| Compound | Symmetry | Functional | Remark | Result | experiment |
|---|---|---|---|---|---|
| Cd2SSe | Cm | GGA-PBE | doubtful | average ε_∞ 7.021; static refractive index n(0) averaged over directions 2.650 | Cd2SSe (alloy, P63mc): refractive index 2.35 (film, transmission) |
| ferroelectric lithium niobate | - | r²SCAN | - | average ε_∞ 4.902; static refractive index n(0) averaged over directions 2.214; optical birefringence (extraordinary minus ordinary) -0.057 | electronic permittivity 4.5 (single crystal, at 1060 nm, square of refractive index at 1.06 um), refractive index 2.2 (average index), size of the birefringence 0.0898 (single crystal, at 650 nm) |
| Li1 Na3 Nb4 O12 | #5 | r²SCAN | - | average ε_∞ 3.659; static refractive index n(0) averaged over directions 1.913 | - |
| Hf1 O8 Sn2 Zr1 | #25 | GGA-PBEsol | - | average ε_∞ 3.087; static refractive index n(0) averaged over directions 1.757 | - |
| Al2 In1 N4 Sc1 | #8 | GGA-PBE | - | average ε_∞ 7.489; static refractive index n(0) averaged over directions 2.736 | - |
| Au3 Nb1 S1 Se3 | #160 | GGA-PBE | doubtful | average ε_∞ 8.211 | - |
| wurtzite gallium nitride | #186 | r²SCAN | - | average ε_∞ 5.425; static refractive index n(0) averaged over directions 2.329 | electronic permittivity 5.4 (wurtzite), refractive index 2.5 (wurtzite) |
| Ge1 O8 Si1 Sn1 Ti1 | #1 | r2SCAN+D3(BJ)-ATM | - | average ε_∞ 2.645; static refractive index n(0) averaged over directions 1.626 | - |